Calculated properties

At the r²SCAN level, Y2InGaS6 (space group P-6m2, hexagonal) (at 4.5 GPa) shows a volume of 22.5 Å³/atom. At the MEAM (force field) level, A15 V3Pt (space group Pm-3n) shows a volume of 14.0 Å³/atom. When V3Pt (Pm-3n) is measured, the volume is 13.95 Å³/atom (diffraction). According to PET-OMat-S (machine-learned potential), HfZrMo4N6 (space group R3, rhombohedral) has a volume of 10.8 Å³/atom. At the GGA-PBE level, Fe2Co3 (space group I4/mmm, tetragonal) shows an energy of formation of 0.03 eV/atom. At the GGA-PBEsol level, NiAs-type IrSn (space group P63/mmc) shows a density of states within about 0.2 eV of the Fermi level of 0.419 states/eV per atom and a mean Fermi velocity of 7.127 10⁵ m/s. At the GGA-PBEsol level, ordered MgS0.25Se0.75 (space group Pm, monoclinic) shows a volume of 25.2 Å³/atom. At the PET-OMAD-S (machine-learned potential) level, In4PAsSb2 (space group R3m) (remark: without LO-TO splitting) shows a top optical phonon of 296 cm-1. At the GGA-PBE level, ordered Cd0.25Zn0.75O (space group Amm2, orthorhombic) (+1.5% biaxial strain in the (001) plane) shows a lowest optical phonon at the zone centre (negative if imaginary) of 62.77 cm⁻¹.